{"compound": "CsKOsO4", "space_group": "I-4", "method": "hybrid DFT (HSE06)", "calculated smallest direct gap [eV]": 2.669}
{"compound": "Ag4C4N4Te3S", "space_group": "Pm", "system": "biaxial ε_∥ = +1.5%, (001) plane", "method": "Hartree-Fock", "median energy of the optical transitions [eV]": 13.10}
{"compound": "NbS", "space_group": "P-6m2", "system": "-0.75% uniaxial strain along [1-100]", "method": "DFT (r2SCAN)", "volume [Å³/atom]": 15.6, "experimental value": "unstrained NbS (P-6m2): volume 15.55 Å³/atom (diffraction)"}
{"compound": "W2MoCo3", "space_group": "Pmm2", "system": "under 6 GPa", "method": "r²SCAN+rVV10", "volume [Å³/atom]": 12.6}
{"compound": "Ni", "space_group": "Pm-3n", "method": "MS-PBEl", "net moment [μB/atom]": 0.72, "experimental value": "Ni (fcc, Fm-3m): saturation moment per atom 0.604 μB (0 K)"}
{"compound": "TiNbC", "space_group": "P3m1", "system": "P3m1 order with 25% unlike pairs", "method": "hybrid DFT (HSE06)", "remark": "doubtful: it includes the strain energy of another functional's geometry", "energy of formation [eV/atom]": -0.69}
{"compound": "Co5Al4Si", "space_group": "P4/mmm", "method": "PBEsol+DMFT", "largest lasting moment of a d shell in the paramagnet [μB]": 0.250, "largest instantaneous moment of a d shell [μB]": 1.326, "mass enhancement of the quasiparticles": 1.450}
{"compound": "Hg3ZnSe2Te2", "space_group": "R3m", "method": "DFT (r2SCAN)", "volume [Å³/atom]": 30.8}
{"compound": "In4Ga2AlP7", "space_group": "R3m", "system": "uniaxial strain ε = -0.5% along [1-100]", "method": "hybrid DFT (HSE06)", "calculated smallest direct gap [eV]": 1.584}
{"compound": "HfTiPd4", "space_group": "P4/mmm", "method": "OFR2", "remark": "doubtful: it includes the strain energy of another functional's geometry", "energy relative to the Cmmm order [meV/atom]": 2.137}
{"compound": "C14H10", "space_group": "P21", "system": "under 4 GPa", "method": "rVV10", "remark": "doubtful: the cell isn't fully relaxed", "volume [Å³/atom]": 8.0, "experimental value": "C14H10 (P21) at ambient pressure: volume 10.09 Å³/atom (diffraction)"}
{"compound": "MgB2SiN4", "space_group": "I-42m", "method": "DFT (r2SCAN)", "mean electron mass [m_e]": 0.42}